Compound, Space group, Case, Method, Result, measured
GaIn4N5, I4/m, -, r2SCAN meta-GGA, elastic stiffness c33 292.9 GPa; elastic stiffness c44 141.9 GPa; VRH Poisson's ratio 0.253; aggregate compressional wave velocity VP 6.455 km/s; polycrystalline transverse sound velocity 3.711 km/s; elastic Debye temperature θD 535.0 K, -
low quartz (silica), -, under 1.5 GPa, GGA-PBEsol, elastic stiffness c33 107.4 GPa; elastic stiffness c44 54.43 GPa; VRH Poisson's ratio 0.128; aggregate compressional wave velocity VP 5.857 km/s; polycrystalline transverse sound velocity 3.826 km/s; elastic Debye temperature θD 540.0 K, "SiO2 (P3121) at ambient pressure: transverse speed of sound 4.09 km/s (295 K, Voigt-Reuss-Hill average of measured elastic constants); SiO2 (quartz, P3121) at ambient pressure: Poisson's ratio 0.08 (isotropic mean value for mineral), longitudinal speed of sound 5900 m/s; SiO2 (α, P3121) at ambient pressure: Debye temperature 572 K (calorimetric, from low-temperature specific heat); SiO2 (α-quartz, P3121) at ambient pressure: C33 107.1 GPa (single crystal, 298 K), C44 58.65 GPa (single crystal, 298 K)"
TiTaZn4, "P4/mmm, #123", -, GGA-PBEsol, "elastic stiffness c33 173.7 GPa; elastic stiffness c44 110.6 GPa; Drude plasma energy ħω_p averaged over directions 4.870 eV; bare in-plane plasma frequency ωp,ab 5.497 eV; free-carrier plasma energy in the c direction 3.273 eV; orientationally averaged ρλ figure of merit 12.38 10⁻¹⁶ Ω m²", -
Na2HfF6 (sodium hexafluorohafnate), "P-62m, #189", -, GGA-PBEsol, elastic stiffness c33 157.4 GPa; elastic stiffness c44 23.92 GPa; VRH Poisson's ratio 0.301; aggregate compressional wave velocity VP 4.329 km/s; polycrystalline transverse sound velocity 2.311 km/s; elastic Debye temperature θD 343.1 K, -
Ag2ZrCl6, "R-3, #148", -, rVV10, elastic stiffness c33 34.49 GPa; elastic stiffness c44 6.44 GPa; VRH Poisson's ratio 0.375; aggregate compressional wave velocity VP 2.889 km/s; polycrystalline transverse sound velocity 1.290 km/s; elastic Debye temperature θD 148.7 K, -
WMo3C4, P-6m2, -, GGA-PBEsol, elastic stiffness c33 917.0 GPa; elastic stiffness c44 286.6 GPa; VRH Poisson's ratio 0.218; aggregate compressional wave velocity VP 8.341 km/s; polycrystalline transverse sound velocity 5.008 km/s; elastic Debye temperature θD 760.8 K, -
RbKO, "R-3m, #166", -, GGA-PBEsol, elastic stiffness c33 30.80 GPa; elastic stiffness c44 20.41 GPa; VRH Poisson's ratio 0.324; aggregate compressional wave velocity VP 3.582 km/s; polycrystalline transverse sound velocity 1.827 km/s; elastic Debye temperature θD 214.2 K, -
SrPbP, "P4/nmm, #129", -, HSE12s, elastic stiffness c33 86.69 GPa; elastic stiffness c44 19.82 GPa; VRH Poisson's ratio 0.255; aggregate compressional wave velocity VP 3.507 km/s; polycrystalline transverse sound velocity 2.011 km/s; elastic Debye temperature θD 214.0 K, -
Sc2N, "P63mc, #186", -, GGA-PBEsol, "elastic stiffness c33 193.0 GPa; elastic stiffness c44 28.06 GPa; Drude plasma energy ħω_p averaged over directions 2.977 eV; bare in-plane plasma frequency ωp,ab 3.293 eV; free-carrier plasma energy in the c direction 2.213 eV; orientationally averaged ρλ figure of merit 15.07 10⁻¹⁶ Ω m²", -
AgIn5S4Se4, "P-42m, #111", -, GGA-PBEsol, elastic stiffness c33 36.16 GPa; elastic stiffness c44 17.85 GPa; VRH Poisson's ratio 0.290; aggregate compressional wave velocity VP 3.127 km/s; polycrystalline transverse sound velocity 1.701 km/s; elastic Debye temperature θD 189.7 K, -
VPt3Zn2, "P4/mmm, #123", -, HSEsol, elastic stiffness c33 307.6 GPa; elastic stiffness c44 108.1 GPa; VRH Poisson's ratio 0.313; aggregate compressional wave velocity VP 4.825 km/s; polycrystalline transverse sound velocity 2.518 km/s; elastic Debye temperature θD 349.9 K, -
MgSO4 (magnesium sulfate), "I41/amd, #141", -, GGA-PBEsol, elastic stiffness c33 268.1 GPa; elastic stiffness c44 55.12 GPa; VRH Poisson's ratio 0.285; aggregate compressional wave velocity VP 6.990 km/s; polycrystalline transverse sound velocity 3.834 km/s; elastic Debye temperature θD 587.5 K, -